Simulation summary

crystal, symmetry, system, method, result, measured
Ta6CN2, P312, -, r²SCAN, a 5.329 Å; unit-cell parameter c 4.927 Å; D_calc 15.43 g cm⁻³; nearest-neighbor distance averaged over all atoms 2.164 Å, -
intermetallic Mg3Au, P63/mmc, -, PET-MAD-S 1.6 (machine-learned potential), volume per atom 19.0 Å^3/atom, volume 19.72 Å³/atom (diffraction)
ordered WS0.5Se1.5, P3m1, -, r2SCAN+rVV10, volume per atom 20.1 Å^3/atom, -
indium selenide InSe, I4/mcm, uniaxially strained by -2% along [001], r²SCAN, a 8.196 Å; unit-cell parameter c 6.686 Å; D_calc 5.732 g cm⁻³; nearest-neighbor distance averaged over all atoms 2.796 Å; shortest In nearest-neighbour distance 2.614 Å; longest In bond length in the first coordination shell 3.461 Å, unstrained InSe (phase not stated): density 5.55 g/cm³
hafnium nitride HfN, P63mc, -, GGA-PBEsol, density of states within about 0.2 eV of the Fermi energy 0.664 states/eV per atom; average electron speed at the Fermi level 4.303 10⁵ m/s; G_H 41.92 GPa; E_VRH 117.5 GPa; total energy with respect to the NaCl-type structure 534.0 meV atom⁻¹; ν (Hill average) 0.402, "HfN (Fm-3m): shear modulus 141 GPa (isotropic average); HfN (NaCl type, Fm-3m): Young's modulus 464 GPa; HfN (cubic, Fm-3m): Poisson's ratio 0.25"
HfNbMo2, P2/m, -, GGA-PBEsol, volume per atom 17.0 Å^3/atom, -
cesium sodium indium iodide Cs2NaInI6, P4/mmm, -, GGA-PBEsol, D_calc 4.449 g cm⁻³; nearest-neighbor distance averaged over all atoms 3.127 Å; a 6.017 Å; unit-cell parameter c 12.01 Å; mean distance d_avg of the 6 nearest atoms from the Na site 3.082 Å, -
FeMn2Ni, P4/mmm, on the lattice of FePt2Ni, MACE-MPA-0 (machine-learned potential), elastic stiffness coefficient c44 69.54 GPa; ν (Hill average) 0.227; longitudinal acoustic velocity (polycrystalline average) 3.963 km/s; transverse sound velocity v_t of the polycrystalline aggregate 2.356 km/s; Θ_D (elastic) 323.9 K, -
potassium lanthanum ruthenium selenide KLaRu2Se6, P4/mmm, -, WC, theoretical band-gap energy 0.00 eV, -
antiperovskite Ti3InN, -, uniaxially strained by +2.25% along [110], vdW-DF-cx, lowest ω_opt(Γ) (< 0 if imaginary) 153.6 cm^-1, -
tetragonal perovskite BaTiO3, -, -3% isotropic strain within the (100) plane, SevenNet-0 (machine-learned potential), ΔE vs. the undeformed cell 15.20 meV atom⁻¹; average of the two in-plane principal stresses (tension taken as positive) -6.415 GPa, -
ordered Si0.5Ge0.5, P3m1, +3.6% isotropic strain within the (0001) plane, B3PW91, theoretical smallest valence-to-conduction band gap at the same k-point 1.048 eV, -
intermetallic CoTiAl, F-43m, -, SevenNet-l3i5 (machine-learned potential), lowest ω_opt(Γ) (< 0 if imaginary) 114.4 cm^-1, -
Al2NP, R3m, "+1.6% uniaxial strain along [1-100], other dimensions held", GGA-PBEsol, ΔE vs. the undeformed cell 1.751 meV atom⁻¹; applied uniaxial stress (σ > 0 for tension) 2.631 GPa, -
intermetallic AlCu, P4/mmm, -, GGA-PBE, a 2.822 Å; unit-cell parameter c 3.427 Å; D_calc 5.508 g cm⁻³; nearest-neighbor distance averaged over all atoms 2.630 Å, AlCu (body-centered orthorhombic): density 5.13 g/cm³
lanthanum gallium scandium oxide LaGaSc2O6, R3, fixed LaGaAl2O6 cell, HSE, theoretical smallest valence-to-conduction band gap at the same k-point 6.514 eV, -